Simulation summary

Ni3As2O8 [P-1] was studied in PBEsol (remark: without LO-TO splitting), where its highest optical phonon frequency at Γ equals 824 cm-1.
orthorhombic AuCsS [#63] was studied in r²SCAN+D4 (remark: doubtful: it includes the strain energy of another functional's geometry), where its heat of formation equals -0.92 eV atom⁻¹.
Within TPSSh, triclinic AuAgSrBaO4 [#2] is found to have a calculated band-gap energy of 1.60 eV.
Within Stillinger-Weber (force field), trigonal Hg3Cd3S4Te2 [#156] is found to have a lowest ω_opt(Γ) (< 0 if imaginary) of 26.00 cm-1.
Ge4P5N3 [R3] was studied in PET-OMAD-S (machine-learned potential), where its heat of formation equals 0.15 eV atom⁻¹.
Within PBEsol, tetragonal Al2InPAs2 [#119] is found to have a directionally averaged hole effective mass (harmonic mean) of 0.202 m_e, a modulus of rigidity (Hill average) of 35.75 GPa, a Young's modulus (Voigt–Reuss–Hill average) of 91.82 GPa, a second-order elastic constant C11 of 127.6 GPa and a second-order elastic constant C12 of 32.33 GPa.
Within HSE06, hexagonal SrHOI [#186] is found to have a calculated minimum direct band gap of 4.636 eV.
tetragonal NiLa2P2 [#139] (-1.5% isotropic strain within the (100) plane) was studied in r2SCAN, where its V/N equals 24.3 Å^3/atom.
trigonal Pt2TiS2Se4 [#156] (pressurized to 1 GPa) was studied in rVV10, where its lowest ω_opt(Γ) (< 0 if imaginary) equals 27.97 cm-1.
Ca2TeF2 [I4/mmm] was studied in LDA, where its calculated minimum direct band gap equals 2.313 eV.
Ba2ZnCuP2 [P-6m2] was studied in r2SCAN, where its magnetic moment per atom equals 0.07 μ_B/atom.
FeSi2 [P4/mmm] (-1% uniaxial strain along [001]) was studied in r2SCAN, where its avg. transverse strain ε_T equals 0.232 %.
Sn2As2Te5 [P-3m1] (+1% biaxial strain in the (0001) plane) was studied in revPBE0 (remark: doubtful), where its calculated band-gap energy equals 0.76 eV.
Within HLE17, rhombohedral Al3GaPAs3 [#160] is found to have a calculated minimum direct band gap of 1.724 eV.
Al2CS [P-4m2] was studied in LC-ωPBE, where its calculated band-gap energy equals 5.71 eV.
orthorhombic TaCs3S2Se2 [#42] (+1% isotropic strain within the (001) plane) was studied in HSE06, where its V/N equals 40.7 Å^3/atom.
tetragonal MgKSb [#129] was studied in PET-OMAD-S (machine-learned potential), where its V/N equals 31.1 Å^3/atom. Experiment gives it a volume of 31.65 Å³/atom (diffraction).
rhombohedral HfAl2MgO6 [#146] was studied in HSE06, where its calculated minimum direct band gap equals 6.941 eV.
NaYS2 [I41/amd] was studied in PBEsol, where its static relative permittivity equals 16.2.
Within PET-OMAD-S (machine-learned potential), monoclinic WTa2N3 [#8] is found to have a modulus of rigidity (Hill average) of 193.2 GPa, a Young's modulus (Voigt–Reuss–Hill average) of 486.4 GPa, a Poisson's ratio ν_H in the Hill approximation of 0.259, a longitudinal sound velocity v_l (polycrystalline) of 6.179 km/s, a transverse wave speed c_T in a polycrystalline solid of 3.524 km/s and a θ_D from elastic constants of 533.2 K.
tetragonal Rb2SeCl4I2 [#139] was studied in r2SCAN, where its mass density equals 3.552 g/cm³, its mean nearest-neighbour distance equals 2.803 angstrom, its a equals 7.673 angstrom and its average nearest-neighbor distance for iodine atoms equals 2.805 angstrom.
tetragonal PtRh2Ru [#119] was studied in r2SCAN, where its lowest ω_opt(Γ) (< 0 if imaginary) equals 159.2 cm-1.
rhombohedral SbInO3 [#161] was studied in r2SCAN (remark: doubtful), where its static relative permittivity equals 9.1.
Li2CaMgBr4Cl2 [P1] (-2% uniaxial strain along [010]) was studied in MGGAC, where its calculated minimum direct band gap equals 6.318 eV.